Calculated properties

ZrS3 (P21/m), Ag substituting for Zr, 12.5% Ag
functional: DD-PBE0
remark: doubtful
theoretical widest DOS gap near the Fermi level E_F: 0.628 eV
lab value: undoped ZrS3 (P21/m): band gap = 1.91 eV

Ge2N8Si3Zr (#9), Ge_{i}[0] defect, 28-atom host supercell
functional: evGW0@PBEsol
theoretical widest DOS gap near the Fermi level E_F: 2.070 eV
theoretical energy of the lowest unoccupied state relative to the highest occupied state: 1.552 eV

GeSbScTe4 (#1), V_{Te}[0] defect (next to 2 Ge and 3 Sb), 28-atom host supercell
functional: HSE12
theoretical widest DOS gap near the Fermi level E_F: 0.556 eV
theoretical energy of the lowest unoccupied state relative to the highest occupied state: 0.556 eV

O7Si2SrTi (#63)
functional: DD-RSH-CAM
theoretical widest DOS gap near the Fermi level E_F: 8.584 eV
theoretical energy of the lowest unoccupied state relative to the highest occupied state: 8.584 eV

Cd6MgSeTe6 (#160)
functional: AM05
theoretical widest DOS gap near the Fermi level E_F: 0.714 eV
theoretical energy of the lowest unoccupied state relative to the highest occupied state: 0.714 eV

Hf5S7Se3, sheet
functional: HISS
theoretical widest DOS gap near the Fermi level E_F: 2.121 eV
theoretical energy of the lowest unoccupied state relative to the highest occupied state: 2.121 eV

ScBi4SbTe9 (Cm), Ge substituting for Bi (site 3 of 4), 1 in 12
functional: r2SCAN+D3(BJ)
theoretical widest DOS gap near the Fermi level E_F: 0.925 eV
theoretical energy of the lowest unoccupied state relative to the highest occupied state: 0.000 eV

scheelite-type GeO4Zr, Ce_{Zr} defect, 1/4 substitution
functional: hybrid DFT (HSE06)
theoretical widest DOS gap near the Fermi level E_F: 3.721 eV
theoretical energy of the lowest unoccupied state relative to the highest occupied state: 3.721 eV

MgCd2Zn3S6 (P3m1)
functional: DD-RSH-CAM
theoretical widest DOS gap near the Fermi level E_F: 3.166 eV
theoretical energy of the lowest unoccupied state relative to the highest occupied state: 3.166 eV

ISeTl3 (#194), V_{I}[0] defect, 30-atom host supercell
functional: hybrid DFT (HSE06)
theoretical widest DOS gap near the Fermi level E_F: 1.484 eV
theoretical energy of the lowest unoccupied state relative to the highest occupied state: 0.000 eV

cubic CaO3Si perovskite
functional: PBE0-1/3
theoretical widest DOS gap near the Fermi level E_F: 7.404 eV
theoretical energy of the lowest unoccupied state relative to the highest occupied state: 7.404 eV

FeO4V (#119)
functional: hybrid DFT (HSE06)
theoretical widest DOS gap near the Fermi level E_F: 3.861 eV
theoretical energy of the lowest unoccupied state relative to the highest occupied state: 3.861 eV
largest on-site spin moment: 3.975 μ_B
lab value: FeO4V (P-1): optical gap = 2.1 eV, ordered moment = 4.51 μB (for Fe, the largest of three sites, along the ellipse's major axis, at 2 K, by neutron diffraction)